First-principles data

Crystal, Symmetry, Case, experiment, Method, Remark, Volume per atom [Å³/atom]
germyl chloride (GeH3Cl), Cmc21, -, -, PET-OMat-S+D3(BJ) (machine-learned potential), -, 15.8
BaSb, Fm-3m, -, -, DFT-r2SCAN, -, 44.5
C6H8N2O2, P21/c, at 1.5 GPa, "C6H8N2O2 (P21/c) at ambient pressure: volume = 9.13 Å³/atom (100 K, diffraction)", r2SCAN+D3(BJ), -, 7.8
ZrTiMo2S8, P-6m2, -, -, GFN1-xTB (tight binding), doubtful: it relaxed to a cell whose proportions differ from the given one's by over 8%, 18.4
Au3Ag4, Immm, -, -, EAM (force field), -, 16.8
YHfNO2, I212121, at 20 GPa, -, DFT-HSE06, -, 11.8
Nb3MoRu2, P4/mmm, -, -, DFT-PBEsol, -, 15.7
HfIrSn, P-62m, -, -, DFT-PBEsol, -, 18.6
BeMg3S4, P-43m, -, -, HSEsol, -, 20.0
HfTiNi2Cu2In2, P-4m2, P-4m2 order with 33% unlike pairs, -, DFT-r2SCAN, -, 15.6
Zr4Ti2BSb2, Amm2, -1% equibiaxial strain in (100), -, DFT-PBEsol, -, 18.5
LaNiCu2, R3m, -, -, DFT-r2SCAN, -, 17.9